Simulation summary

Formula; Symmetry; Case; measured; Functional; Remark; Result
CuGePTe; R3m; -; -; PET-OMAD-S (machine-learned potential); -; "elastic constant C44 24.58 GPa; Poisson's ratio (Hill average) 0.397"
MgAu5Al; P4/mmm; -; -; PBEsol; -; energy of formation -0.4 eV per atom
HgZnSe2; P-4m2; -; -; PET-MAD-S 1.6+D3(BJ) (machine-learned potential); -; energy of formation -0.5 eV per atom
beta1-Cu3Al; Fm-3m; +2% biaxial strain in the (111) plane; -; PET-OMat-S (machine-learned potential); -; "energy relative to the unstrained cell 8.977 meV/atom; mean in-plane stress, positive in tension 5.583 GPa"
LaIr; Cmcm; -; -; r2SCAN; doubtful; resistivity at 300 K 40 μΩ cm
Ti4Co7Ni; P2/m; -; -; r2SCAN; -; volume 12 Å³ per atom
silver metaborate; I-42d; -; -; PBEsol; -; "elastic constant C33 271.1 GPa; elastic constant C44 95.02 GPa; Poisson's ratio (Hill average) 0.323; longitudinal speed of sound in a polycrystal 6.848 km/s; transverse speed of sound in a polycrystal 3.504 km/s; elastic Debye temperature 559.6 K"
Ag4InGaO8; I-4; -; -; SG4; -; density of states within about 0.4 eV of the Fermi level 0.464 states/eV per atom
CdGaSbTe; R3m; -; -; PET-OMAD-S (machine-learned potential); -; bulk modulus 41 GPa
WN; Pm-3m; +2% biaxial strain in the (001) plane; unstrained WN (P-6m2): volume 10.23 Å³/atom (diffraction); LDA; -; volume 12 Å³ per atom
β-Y2Si2O7; C2/m; -; -; HSE06; -; calculated band gap 6.6 eV
Ir4Ni; I4/m; -; -; PET-OMat-S (machine-learned potential); -; "elastic constant C44 192.6 GPa; Poisson's ratio (Hill average) 0.273; longitudinal speed of sound in a polycrystal 5.114 km/s; transverse speed of sound in a polycrystal 2.859 km/s; elastic Debye temperature 394.5 K"
ZrNi2As2; P-3m1; -; -; PET-OMat-S (machine-learned potential); -; "shear modulus (Hill average) 31.04 GPa; Young's modulus (Hill average) 86.46 GPa; elastic constant C11 198.8 GPa; elastic constant C12 92.25 GPa; elastic constant C13 106.7 GPa; elastic constant C33 199.7 GPa"
Mo3S3Se2Te; P3m1; uniaxial strain ∥ [1-100]: +0.8%; -; PET-OMAD-S+D3(BJ) (machine-learned potential); -; lowest optical phonon at the zone centre (negative if imaginary) 29.25 cm⁻¹
silver indium sulfide; P3m1; -; AgInS2 (R-3m): volume 19.76 Å³/atom (diffraction); r2SCAN; -; volume 22 Å³ per atom
InGaS2; R3m; +1% strain along [0001], no Poisson relaxation; -; LDA; -; "energy relative to the unstrained cell 0.272 meV/atom; uniaxial stress, positive in tension 0.354 GPa"